Simulation summary

HSE06 gives monoclinic Bi2ScS4Br in No. 11 a calculated lowest direct bandgap of 2.65 eV.
HSE06 gives orthorhombic CsNa2P in No. 59 a volume of 32.0 Å³ per atom.
Boltzmann equation in r2SCAN, with Nb's mass set to 7 predicts that hexagonal LiNbO2 (lithium niobite) in No. 194 (temperature: 300, mass of: Nb, mass: 7.0) has a share of κ_lat due to interband phonon tunnelling at 300 K (r2SCAN, Boltzmann equation, mass substitution on one element) of 1.25 %, a r2SCAN BTE 4ph share of heat-carrying phonon scattering at T = 300 K with mass substitution on one element of 33.1 %, a mean free path above which phonons carry half of the heat at 300 K (Boltzmann transport equation, r²SCAN, altered mass for one element) of 14.0 nm, a lattice thermal conductivity along the a axis at 300 K from the Boltzmann transport equation in r2SCAN with the atomic mass of one element changed of 24.32 W/(m·K), a κ_l,b (300 K, BTE, r2SCAN, mass substitution on one element) of 24.32 W/(m·K) and a lattice thermal conductivity along the c axis at 300 K (BTE, r2SCAN, one element's mass modified) of 7.04 W/(m·K).
r2SCAN gives LiGd2RuO6 in P21/c an incompressibility of 134 GPa.
r2SCAN+rVV10 predicts that orthorhombic K2Pd3S4 in No. 70 has a volume of 22.7 Å³ per atom.
r2SCAN predicts that Ca3Ag4Al7 in C2/m has an intrinsic resistivity at 300 K of 26.8 micro-ohm cm.
HSE06 gives trigonal ZrGe2O6 in No. 162 a volume of 10.4 Å³ per atom.
r2SCAN predicts that CaRu2SiC in Cmcm has a r2SCAN pairing gap variation over the Fermi surface, with spin-orbit correction if any of 74 %, a defect-free London length λ_L calculated with r2SCAN, including the spin-orbit correction if any of 72 nm, an intrinsic coherence length ξ_0 (r²SCAN, SOC-corrected where applicable) of 31 nm, a λ⟨ω²⟩ (r2SCAN, with any SOC correction) of 689 meV², an Allen-Dynes logarithmic average frequency ω_ln (r2SCAN, any SOC correction included) of 18.5 meV and a pair-breaking current density in the absence of defects of 63 MA/cm².
strained cells' levels (r2SCAN, without spin-orbit coupling) predicts that rhombohedral Ca3SnSe4 in No. 166 (temperature: 600, bands: hse06, carriers: holes, doping: 19) has a valence-band deformation potential of 1.4 eV.
a model fitted to full electron-phonon transport (PBEsol, on bands fitted to HSE06's) gives tetragonal NaPrO2 in No. 141 an n-type PF_max (averaged over directions, model fitted to full electron-phonon matrix elements) of 2.5 μW/(cm K²).
anisotropic Eliashberg theory in r2SCAN predicts that Heusler ErCu2In has an anisotropic Migdal–Eliashberg critical temperature T_c (r²SCAN, SOC-corrected where applicable) of 0.0 K.
r2SCAN+U gives Rh2O3(II)-type iron sesquioxide in No. 60 (remark: without LO-TO splitting) a highest-frequency Γ mode without LO–TO splitting of 663 cm^-1. Experimentally, Fe2O3 (corundum-type alpha, R-3c) has a highest zone-centre phonon of 614 cm⁻¹ (powder, Raman).
r2SCAN, quasi-harmonic to first order gives tetragonal ordered AlSb0.5P0.5 in No. 122 an α_V/3 at 300 K (r2SCAN) of 4.3 ×10⁻⁶ K⁻¹, a mean α_L (r²SCAN, 300–1000 K) of 5.1 ×10⁻⁶ K⁻¹, a r2SCAN Grüneisen parameter γ at 300 K of 0.61 and a r2SCAN thermal pressure coefficient at 300 K of 0.90 MPa/K.
r2SCAN's bands fitted to HSE06's (with spin-orbit coupling) gives Na2PtC2 in P-3m1 a HSE06+SOC band gap of the bands used of 0.62 eV.
r2SCAN+rVV10 predicts that orthorhombic HgCdPCl in No. 33 has a volume of 28.9 Å³ per atom.
r2SCAN predicts that the (301) face of tetragonal V5Si3 (pentavanadium trisilicide) in No. 140 has a surface energy of 2.73 J/m2.
r2SCAN+rVV10 predicts that hexagonal Pd2Au3In3 in No. 189 has a mass per unit volume of 13.16 g cm⁻³, a formation energy ΔE_cp relative to the most competing phases of 7 meV/atom, a cohesive energy of 3.90 eV per atom and a DOS at the Fermi level of 0.20 per eV per atom.
a photodiode's simulation (drift-diffusion, with HSE06's gap and AMSET on r2SCAN's bands) gives Li3BiO4 in Pnma a photodiode f_3dB of 3.02 GHz, an efficiency-bandwidth product of 3.02 GHz, a saturation photocurrent density of 114.1 A/cm² and a quantum efficiency at a wavelength of 248 nm of 100 %.
r2SCAN, Reuss's bound at 300 K gives cubic InN (indium(III) nitride) in No. 216 a B_R (300 K, r2SCAN) of 136.0 GPa. In experiments on InN (wurtzite, P63mc), the bulk modulus is 144 GPa (X-ray diffraction).
r2SCAN gives tetragonal Ho5PS4 in No. 87 (remark: 4f levels left out) a calculated band gap E_g of 0.00 eV.
HSE06 predicts that monoclinic ZnBe2Se3 in No. 9 has a formation energy per atom of -0.90 eV per atom.
r2SCAN gives the (11-24) face of hexagonal TiVB4 in No. 191 a surface energy of 2.85 J/m2.
r2SCAN gives orthorhombic CdSnAsP in No. 24 a formation energy per atom of -0.19 eV per atom.
r2SCAN+rVV10 predicts that AgTe3 in Im-3m has a current spin polarisation (positive for majority spin) of 0.00 %, an rms Fermi velocity of 9.26 10⁵ m/s, a lowest intraband plasma frequency over all polarization directions of 6.74 eV, a resistivity–MFP product of 11.8 10⁻¹⁶ Ω m², a (ρλ)_min (best transport axis) of 11.8 10⁻¹⁶ Ω m² and a resistivity–mean free path product along the least favorable axis of 11.8 10⁻¹⁶ Ω m².
r2SCAN predicts that orthorhombic ZnAl2GeN4 in No. 31 (temperature: 300) has a highest principal lattice thermal conductivity (LTC) at 300 K from an r2SCAN phonon BTE calculation of 75.56 W/(m·K), a κ_L (avg., isotopically pure, 300 K, r2SCAN-BTE) of 76.02 W/(m·K), a relative weight of four-phonon processes in the scattering of heat-conducting phonons at 300 K (r2SCAN Boltzmann transport) of 2.8 %, a phonon mean-free-path at a normalised accumulated thermal conductivity of 0.5 at 300 K (Peierls–Boltzmann equation, r²SCAN) of 593.3 nm, a κ_ph,a (300 K, r2SCAN BTE) of 74.37 W/(m·K) and a b-axis lattice thermal conductivity at 300 K from the Boltzmann transport equation with r2SCAN of 63.60 W/(m·K).
r2SCAN+rVV10 gives triclinic As2OS2 in No. 2 a magnetization M of 0.00 μ_B/atom.
r2SCAN predicts that the (100) face of L21 Co2MnAl has a surface energy of 2.27 J/m2.
the Boltzmann equation for a metal (r2SCAN, scaled by Ziman's formula, with PBEsol's spin-orbit correction) predicts that Zr6Tc5Au in Immm has a r2SCAN Ziman electron-phonon resistivity at 77 K, SOC-corrected where applicable of 2.23 micro-ohm cm.
QSGW with the vertex predicts that trigonal SrMg2P2 in No. 164 has a quasiparticle band gap from QSGW including vertex corrections of 2.61 eV and a minimum vertical gap E_g,dir at the vertex-corrected QSGW level of 3.37 eV.
r2SCAN gives Ba10Bi4O3 in I4/mmm a mass per unit volume of 6.38 g cm⁻³, a formation energy ΔE_cp relative to the most competing phases of 36 meV/atom, a cohesive energy of 3.93 eV per atom and a DOS at the Fermi level of 0.45 per eV per atom.
r2SCAN+rVV10 gives orthorhombic Y3Cu4Si4 in No. 71 a mass per unit volume of 5.76 g cm⁻³, a formation energy ΔE_cp relative to the most competing phases of 10 meV/atom, a cohesive energy of 5.13 eV per atom and a DOS at the Fermi level of 0.20 per eV per atom.
r2SCAN predicts that beta-zirconium monosilicide has a λ⟨ω²⟩ (r2SCAN, with any SOC correction) of 154 meV² and an Allen-Dynes logarithmic average frequency ω_ln (r2SCAN, any SOC correction included) of 25.3 meV.